r2SCAN gives TiMo2In2C2 (space group P3m1) a total magnetic moment per atom of 0.00 μB/atom.
r2SCAN gives a (210) slab of ScIrO4 (space group No. 14) a surface formation energy of 1.44 J/m^2.
r2SCAN gives Au4Ge3P5 (space group No. 7) a ΔHf of -0.14 eV/atom.
r2SCAN+U ΔSCF, scaled to measurement gives Ba4Lu2ScHO7I2 (space group No. 107) an estimated energy of the first Ce³⁺ 4f–5d absorption band of 2.32 eV.
Measurements on Bi2O3 (P-421c) find a volume of 16.91 Å³/atom (diffraction). r2SCAN gives bismuth(III) oxide (space group No. 220) a volume per atom of 21.9 Å^3/atom.
r2SCAN gives MgBeTe2 (space group No. 33) a shear modulus μ of 23 GPa and a Young's modulus E of 58 GPa.
r2SCAN predicts that a (116) slab of Zn3In3As4Te2 (space group No. 115) has a r2SCAN molecular adsorption energy of H2O of -0.76 eV.
r2SCAN predicts that PtIn16Sb15 (space group No. 119) has a calculated E_gap of 0.00 eV.